Crystal	Symmetry	Case	Functional	Result	experiment
Mg2CdZnSe4	I-42m	-	G0W0@r2SCAN	calculated band gap by G0W0 to which the spectrum is moved 3.30 eV; calculated band gap by G0W0 3.30 eV	-
Ag2SnTe2Se	Cmc21	gap: G0W0, wavelength: 248, thickness: 500	G0W0@r2SCAN	calculated band gap by G0W0 to which the spectrum is moved 0.37 eV	-
In2AlN3	Cmc21	gap: G0W0, wavelength: 589, thickness: 500	G0W0@r2SCAN	calculated band gap by G0W0 to which the spectrum is moved 2.25 eV	-
AgSbSiO5	Pnna	gap: G0W0, wavelength: 589, thickness: 500	G0W0@r2SCAN	calculated band gap by G0W0 to which the spectrum is moved 4.68 eV	-
Zn3Ta2O8	C2/c	gap: G0W0, wavelength: 589, thickness: 500	G0W0@r2SCAN	calculated band gap by G0W0 to which the spectrum is moved 5.88 eV	band gap = 4.5 eV (powder, UV-Vis diffuse reflectance)
Te2Se	P63mc	-	G0W0@r2SCAN	calculated band gap by G0W0 to which the spectrum is moved 0.72 eV; calculated band gap by G0W0 0.72 eV	-
Mg4CdTe5	P3m1	-	G0W0@r2SCAN	calculated band gap by G0W0 to which the spectrum is moved 3.00 eV; calculated band gap by G0W0 3.00 eV	-
zincblende CdTe	F-43m	-	G0W0@r2SCAN	calculated band gap by G0W0 to which the spectrum is moved 1.78 eV; calculated band gap by G0W0 1.78 eV	band gap = 1.5 eV (sphalerite, at Γ)
CdZnGe2P4	I-4	gap: G0W0, wavelength: 589, thickness: 500	G0W0@r2SCAN	calculated band gap by G0W0 to which the spectrum is moved 1.90 eV	-
Sc2HfO5	Cmcm	gap: G0W0, wavelength: 355, thickness: 500	G0W0@r2SCAN	calculated band gap by G0W0 to which the spectrum is moved 7.37 eV	-
Ba2In2O5	Ima2	gap: G0W0, wavelength: 589, thickness: 500	G0W0@r2SCAN	calculated band gap by G0W0 to which the spectrum is moved 2.57 eV	optical gap = 2.94 eV (at an unstated temperature, by diffuse reflectance spectroscopy, on a polycrystal)
Sc3Al5O12	Ia-3d	gap: G0W0, wavelength: 193, thickness: 500	G0W0@r2SCAN	calculated band gap by G0W0 to which the spectrum is moved 7.11 eV	-
Mg4Te3Se	P-4m2	-	G0W0@r2SCAN	calculated band gap by G0W0 to which the spectrum is moved 3.93 eV; calculated band gap by G0W0 3.93 eV	-
K2MgGeTe4	I-42m	-	G0W0@r2SCAN	calculated band gap by G0W0 to which the spectrum is moved 1.87 eV; calculated band gap by G0W0 1.87 eV	-